Simulation summary

crystal	symmetry	case	method	result	expt.
lanthanum vanadium nitride (La3V2N6)	I4/mmm	-	r²SCAN	volume 14 Å³ per atom	volume = 14.01 Å³/atom (diffraction)
chromium aluminum boride (CrAlB)	Cmcm	-	r²SCAN	ΔHf -0.3 eV per atom	-
ilmenite-type CuVO3	R-3	-	derived from AMSET without the carriers' screening of phonons (r2SCAN's bands fitted to HSE06's, with spin-orbit coupling), and from the phonons' Boltzmann equation (r2SCAN+U)	maximum n-type thermoelectric figure of merit at 300 K using the computed κL 0.127	-
Li-Mg-Zn compound Li3MgZn	R3m	(0001) facet	r²SCAN	E_surf 0.6 J/m^2	-
SrAu2GeSe4(001) surface	I222	-	r2SCAN+rVV10	E_surf 0.2 J/m^2	-
beryllium aluminum sulfide (BeAl2S4)	I-4	(100) facet	r²SCAN	IP 6.5 eV	-
beryllium arsenide (BeAs2)	I4122	-	r2SCAN, without spin-orbit coupling, averaged at 300 K, over all directions	average hole effective mass 0.24 mₑ	-
Y-Au-In compound Y2Au2In	P4/mbm	-	r²SCAN	net transport spin polarization along the majority-spin direction 0.00 %; minimum directional plasma frequency 3.01 eV; maximum plasma frequency over all directions 5.43 eV; ρλ product 16.1 10⁻¹⁶ Ω m²; ρ × λ (best axis) 9.2 10⁻¹⁶ Ω m²; product of bulk resistivity and mean free path along the least favourable axis 25.5 10⁻¹⁶ Ω m²	-